crystal & space group & case & theory & result & measured \\
\hline
WSSe & R3m & at 1 GPa & PBE+D3(BJ) & cell length a 3.211 Å; c 18.39 Å; mass per unit volume 8.946 g cm⁻³; mean nearest-neighbour distance 2.449 Å; minimum first-shell distance around W 2.409 Å; distance from W to its farthest first-shell neighbor 2.529 Å & - \\
YNi$_2$P$_2$ & I4/mmm, tetragonal & - & PBE & cell length a 3.879 Å; c 9.403 Å; mass per unit volume 6.295 g cm⁻³; mean nearest-neighbour distance 2.416 Å & a = 3.859, c = 9.332 Å (powder) \\